{"formula": "In3CuPtMg", "sg": "C2", "xc": "PBE", "calculated energy gap [eV]": 0.00}
{"formula": "rhodium vanadate", "sg": "Cm", "xc": "HSE06", "calculated energy gap [eV]": 1.09}
{"formula": "m-zirconium dioxide", "xc": "r2SCAN+rVV10", "calculated energy gap [eV]": 4.16, "measured": "band gap 5.5 eV"}
{"formula": "Y3Si2C2", "sg": "Imma", "case": "no spin", "xc": "PBE", "calculated energy gap [eV]": 0.00}
{"formula": "BiAs2Te3I3", "sg": "R3", "xc": "G0W0 with spin-orbit coupling", "calculated energy gap [eV]": 0.98}
{"formula": "BiKSI2", "sg": "P21/m", "xc": "HSE06", "calculated energy gap [eV]": 2.08}
{"formula": "Lu(OH)Cl2", "sg": "P21/m", "xc": "r2SCAN+D4", "calculated energy gap [eV]": 5.26}
{"formula": "NaKSe", "sg": "P63/mmc", "xc": "HSE06", "calculated energy gap [eV]": 2.76}
{"formula": "NbTaHfO7", "sg": "P1", "xc": "HSE06", "calculated energy gap [eV]": 3.74}
{"formula": "Li8MgGe", "sg": "C2/c", "case": "no spin", "xc": "PBE", "calculated energy gap [eV]": 0.00}
{"formula": "RbHS·H2O", "sg": "Cmc21", "xc": "HSE06", "calculated energy gap [eV]": 4.74}
{"formula": "CdLi2SiS4", "sg": "I-4", "xc": "HSE06", "calculated energy gap [eV]": 4.34, "measured": "CdLi2SiS4 (Pmn21): band gap 3.76 eV"}
{"formula": "Re2VTi", "sg": "Fm-3m", "xc": "r²SCAN", "calculated energy gap [eV]": 0.00}
{"formula": "NiRbF4", "sg": "P-1", "xc": "PBE", "calculated energy gap [eV]": 0.00}
{"formula": "V2CoO5F2", "sg": "C2/m", "xc": "r2SCAN+U", "calculated energy gap [eV]": 1.18}
{"formula": "Mn2Cu", "sg": "I4/mmm", "xc": "r²SCAN", "calculated energy gap [eV]": 0.00}
{"formula": "BiYLi2I6", "sg": "P21/m", "xc": "HSE06", "calculated energy gap [eV]": 1.63}
{"formula": "calcium fluorosilicate", "sg": "R-3", "xc": "PBE0", "calculated energy gap [eV]": 10.51}
{"formula": "CsRbSn2O3", "sg": "R-3m", "xc": "HSE06", "calculated energy gap [eV]": 1.69}
{"formula": "CuHfGe", "sg": "P-62m", "xc": "r²SCAN", "calculated energy gap [eV]": 0.00}
{"formula": "scandium selenite", "sg": "P63/m", "xc": "HSE06", "calculated energy gap [eV]": 5.68}
{"formula": "NbNaSe2", "sg": "P63/mmc", "xc": "GW (G₀W₀@r2SCAN)", "calculated energy gap [eV]": 1.08}
{"formula": "Pt6TlGe", "sg": "I-42m", "xc": "r²SCAN", "calculated energy gap [eV]": 0.00}
{"formula": "LuOI", "sg": "R-3m", "xc": "r2SCANh", "calculated energy gap [eV]": 3.04}